First-principles data

| crystal | space group | system | measured | method | remark | result |
|---|---|---|---|---|---|---|
| Pb₂CaTa₃O₉ | P4/mmm, No. 123 | - | - | MACE-MPA-0 (machine-learned potential) | - | second-order elastic constant C44 45.63 GPa |
| Y₂LuScO₆ | P3m1, No. 156 | P3m1 chemical order, 10% hetero-pairs | - | PBE | - | theoretical density 6.363 g/cc; average nearest-neighbor distance 2.215 angstrom; unit-cell edge length a 3.584 angstrom; length of lattice vector c 23.16 angstrom |
| Cd₆S₃SeTe₂ | P3m1, No. 156 | - | - | LDA | - | unit-cell edge length a 4.256 angstrom; length of lattice vector c 20.94 angstrom; theoretical density 5.585 g/cc; average nearest-neighbor distance 2.561 angstrom; min. Se–1NN distance 2.590 angstrom; d_max from Se to its first coordination shell 2.605 angstrom |
| Ga₅PAs₄ | R3m, No. 160 | under biaxial strain of +1.5% in the (0001) plane | - | PET-OMat-S (machine-learned potential) | - | energy relative to the unstrained structure 4.724 meV per atom; mean biaxial stress (tension positive) 2.081 GPa |
| BiSb₃SeTe₅ | Imm2, No. 44 | under biaxial strain of +0.75% in the (001) plane | - | PBEsol | - | unit-cell edge length a 4.399 angstrom; b lattice parameter 6.294 angstrom; length of lattice vector c 21.97 angstrom; theoretical density 7.050 g/cc; average nearest-neighbor distance 3.054 angstrom; min. Bi–1NN distance 3.120 angstrom |
| TaC | P63mc | - | - | r²SCAN | - | mean density of states in a window of roughly ±0.4 eV centred on E_F 0.341 states/eV per atom |
| CdCl2-type NiCl₂ | - | under biaxial strain of -3% in the (0001) plane | - | LDA | without LO-TO splitting | ω_max(Γ) 285 cm⁻¹ |
| BN | P6̄m2, No. 187 | under biaxial strain of +3% in the (0001) plane, other dimensions fixed | BN (hexagonal (layered), P63/mmc): smallest direct gap = 6.42 eV (film, 300 K, photocurrent excitation spectroscopy) | LDA | - | calculated minimum direct band gap 4.047 eV |
| Mg₃HgTe₄ | R3m, No. 160 | keeping the Cd₃HgTe₄ lattice | - | PBEsol | - | average nearest-neighbor distance 2.814 angstrom; average Mg-site bond length (4 nearest neighbors) 2.813 angstrom |
| trirutile-type NiTa₂O₆ | - | spin-unpolarized | NiTa2O6 (P42/mnm): volume = 11.33 Å³/atom (diffraction) | LDA | - | average volume per atom 10.8 Å^3/atom |
| HfTiO2 | R-3m | at 15 GPa | - | PBEsol | - | volumetric strain -5.599 % |
| Zn₂STe | P4̄m2, No. 115 | - | - | PW91 | - | average volume per atom 24.3 Å^3/atom |
| AlB₂N₂P | P3m1, No. 156 | - | - | r2SCAN+D4 | - | mean density of states in a window of roughly ±0.2 eV centred on E_F 0.118 states/eV per atom |
| FeCoPt | I4mm | - | - | MACE-MPA-0 (machine-learned potential) | - | second-order elastic constant C44 105.9 GPa; Poisson's ratio (Voigt–Reuss–Hill average) 0.315; longitudinal acoustic velocity (polycrystalline average) 4.849 km s⁻¹; transverse sound velocity v_t of the polycrystalline aggregate 2.520 km s⁻¹; elastic-constant Debye temperature T_D 355.9 K |
| TaN | P63/mmc | -1.5% biaxial strain in the (11-20) plane | - | r²SCAN | - | mean density of states in a window of roughly ±0.2 eV centred on E_F 0.141 states/eV per atom; energy relative to the unstrained structure 11.21 meV per atom; mean biaxial stress (tension positive) -11.21 GPa |
| body-centered cubic Pt | - | - | - | EAM (force field) | - | structural energy difference ΔE relative to the fcc phase 57.11 meV per atom |